Computed values

In3GaAs3Sb (Cm, monoclinic) | SevenNet-0 (machine-learned potential) | average volume per atom: 29.7 Å³ per atom
ε-Cu3Sn (Pmmn, orthorhombic) | HSE06 | average volume per atom: 14.4 Å³ per atom [lab value: volume = 14.05 Å³/atom (diffraction)]
InAsO4 (indium(III) arsenate) (Cmcm, orthorhombic) | PBEsol | average volume per atom: 13.1 Å³ per atom
AlGaO3 (Cmc21, orthorhombic) | r²SCAN+D3(BJ) | average volume per atom: 9.8 Å³ per atom
CsPSSe2 (Immm, orthorhombic) | PET-OMAD-S (machine-learned potential) | average volume per atom: 31.7 Å³ per atom
Sr2TiPtO6 (I4/m, tetragonal) | r2SCAN | average volume per atom: 12.1 Å³ per atom
B2 PdCu (Pm-3m, cubic), at 8 GPa | MS-B86bl | average volume per atom: 12.6 Å³ per atom [lab value: PdCu (Pm-3m) at ambient pressure: volume = 13.34 Å³/atom (diffraction)]
ZrRhNiCu (Pmmm, orthorhombic), under uniaxial strain of +3% in the [001] direction | PBEsol | average volume per atom: 13.9 Å³ per atom
GaBP2 (P-4m2, tetragonal), under uniaxial strain of -0.5% in the [001] direction | WC | average volume per atom: 15.7 Å³ per atom
InAlSTe (Pm, monoclinic), -0.5% (001) biaxial strain | PBEsol | average volume per atom: 25.3 Å³ per atom
NaAg3Cl3Br (P4/mmm, tetragonal) | PET-MAD-S 1.6 (machine-learned potential) | average volume per atom: 22.5 Å³ per atom
GaBrI2 (Cm, monoclinic) | rVV10 | average volume per atom: 37.2 Å³ per atom
Mn2As (dimanganese arsenide) (P4/nmm, tetragonal), under uniaxial strain of +3% in the [100] direction | PBEsol | average volume per atom: 13.1 Å³ per atom [lab value: unstrained Mn2As (P4/nmm): volume = 14.86 Å³/atom (diffraction)]
InGaS2Te (Cc, monoclinic) | HSE06 | average volume per atom: 29.2 Å³ per atom
BaZnH2O2At2 (Cm, monoclinic) | PET-MAD-S 1.6+D3(BJ) (machine-learned potential) | average volume per atom: 23.4 Å³ per atom
La3In2 (Immm) | mBEEF | average volume per atom: 31.8 Å³ per atom
MnNi2 (C2/m, monoclinic) | PBEsol (remark: not the ground state) | average volume per atom: 11.0 Å³ per atom
SrNiIn3 (Fmm2) | PBEsol | average volume per atom: 23.8 Å³ per atom
K2Li2HfSe4 (C2/m, monoclinic) | SOGGA | average volume per atom: 23.3 Å³ per atom
tetragonal diplatinum silicide, +1.2% (100) biaxial strain | BLYP | average volume per atom: 16.9 Å³ per atom [lab value: unstrained Pt2Si (I4/mmm): volume = 15.49 Å³/atom (diffraction)]
Cd8S6SeTe (R3m, rhombohedral), under uniaxial strain of +1% in the [0001] direction | PET-OMAD-S (machine-learned potential) | average volume per atom: 26.3 Å³ per atom
Mo4N3 (I4/mmm) | GAM | average volume per atom: 11.1 Å³ per atom
TiCuZnAl (F-43m, cubic) | SevenNet-l3i5 (machine-learned potential) | average volume per atom: 14.4 Å³ per atom
Ga3P2As (P3m1, trigonal) | PET-OMAD-S (machine-learned potential) | average volume per atom: 20.9 Å³ per atom